First-principles data

O8 Si1 Ti3 [#12] / optB88-vdW (remark: doubtful) / electron effective mass m* 0.94 m_0
ZrMoC2 [P4/mmm] / r2SCAN / DOS within ~0.2 eV of EF 0.394 states/eV per atom / ⟨vF⟩ 6.722 10⁵ m/s
Ge1 Mg2 O6 Sn1 [#9], +0.5% (100) biaxial strain / r2SCAN / electron effective mass m* 0.39 m_0
In2Sc4GaN7 [Imm2] / MACE-MPA-0 (machine-learned potential) (remark: without LO-TO splitting) / highest phonon wavenumber at q = 0 (without LO–TO splitting) 598 cm⁻¹
MgAg2SiS4 [Aem2] / optB88-vdW / calculated band gap Eg 1.46 eV
Bi1 Ni1 [#194], lattice fixed to that of NiSb / PBE / calculated band gap Eg 0.00 eV; vs lab value: unstrained Bi1 Ni1 (B8_1, P63/mmc): band gap 0 eV (a metal, no gap)
As1 B1 In1 Sb1 [#25] / AM05 / wavenumber of the lowest-lying optical phonon at the Brillouin zone centre (negative if imaginary) 41.72 cm⁻¹
argutite (GeO₂), +1% (001) biaxial strain / r2SCAN / electron effective mass m* 0.26 m_0
Al1 Ga6 In1 N8 [#111], +1% (001) biaxial strain / GFN1-xTB (tight binding) / cell volume per atom 13.4 Å³/atom
Ba1 Bi1 Cr1 O6 Sr1 [#216] / PBE / cell volume per atom 14.6 Å³/atom
Sb1 Sc1 Se2 Te1 [#160] / PBE+D3(BJ) / calculated direct band gap 0.622 eV
hexagonal ErSi₂, -3% (0001) biaxial strain / PBEsol (remark: doubtful) / magnetization M 0.76 μB/atom
GaVCGe [P3m1], at 3 GPa / PBEsol / volumetric change -4.649 %
Se1 Si1 Sr3 [#156] / PBE / calculated band gap Eg 0.51 eV
Rb3Sr [Pm-3m] / SCAN / formation energy per atom 0.13 eV atom⁻¹
Ga4 Mn1 [#229], +3.6% (001) biaxial strain / LDA (VWN) / DOS within ~0.4 eV of EF 0.431 states/eV per atom / largest single-site spin moment (m_max) 0.993 μB; vs lab value: unstrained Ga4 Mn1 (cubic PtHg4 type, Im-3m): ordered moment 0.8 μB (for Mn, 1.5 K, neutron powder diffraction)
Ge1 O8 Pb2 Si1 [#12] / HSE06@PBE (remark: doubtful: the step to a band edge, which was taken from another method's bands, may not hold here) / calculated band gap Eg 0.29 eV
K2 Mn2 O3 [#14], -0.75% (100) biaxial strain / LDA / magnetization M 1.43 μB/atom
Cs1 Ge1 I3 [#160] / r2SCAN / bulk modulus B0 10 GPa
Mo1 S4 Ti1 [#187] / GFN1-xTB (tight binding) (remark: doubtful: it relaxed to a cell whose proportions differ from the given one's by over 8%) / G_VRH 18.26 GPa / Young's modulus (Voigt–Reuss–Hill average) 49.27 GPa / C11 138.6 GPa / C12 49.44 GPa / C13 15.42 GPa
w-BN [P63mc] / PET-OMat-S (machine-learned potential) / bulk modulus B0 360 GPa; vs lab value: bulk modulus 400 GPa (wurtzite, 300 K)
Ge1 O8 Sn1 Ti2 [#143], external pressure of 3 GPa / GLLB-SC / electron effective mass m* 1.71 m_0
Pb2 Se1 Sn1 Te2 [#8] / MACE-MPA-0 (machine-learned potential) (remark: without LO-TO splitting) / highest phonon wavenumber at q = 0 (without LO–TO splitting) 143 cm⁻¹
SnSiGe2 [R3m], +1.2% uniaxial strain along [0001] / PBEsol / lattice parameter along the a axis 4.108 angstrom / lattice constant c 41.03 angstrom / crystallographic density Dx 4.852 g/cc / average nearest-neighbor distance ⟨dNN⟩ 2.486 angstrom / smallest first-neighbour distance of tin 2.581 angstrom / distance from tin to the furthest atom in its first coordination sphere 2.670 angstrom